Simulation summary

Task: estimate the HSE06 result for TiY2CaO6 (#146) (lattice fixed to that of CaIn2TiO6).
Answer: calculated minimum direct band gap 5.505 eV

Q: What does evGW0@PBEsol give for hafnium disulphide (#166)?
A: The calculated minimum direct band gap is 3.285 eV.

Task: estimate the QSGW result for Hf2CN4 (#164).
Answer: calculated minimum direct band gap 4.427 eV

Q: What does LC-ωPBE give for cubic hafnium(IV) nitride (uniaxially strained by -3% along [110])?
A: The calculated minimum direct band gap is 6.691 eV.
Measurements on unstrained Hf3N4 (I-43d) find a band gap of 1.8 eV (at an unstated temperature, by x-ray absorption and emission).

Q: What does M08-SO give for SnHfO4 (#119) (under biaxial strain of +0.8% in the (110) plane)?
A: The calculated minimum direct band gap is 8.095 eV.

Task: estimate the LAK result for AgSr2Sb (#166).
Answer: calculated minimum direct band gap 0.441 eV

Q: What does mTASK give for InNaP2Se3S3 (#1)?
A: The calculated minimum direct band gap is 3.094 eV.

Task: estimate the r2SCAN result for HfZnAg2Te4 (#121).
Answer: calculated minimum direct band gap 1.171 eV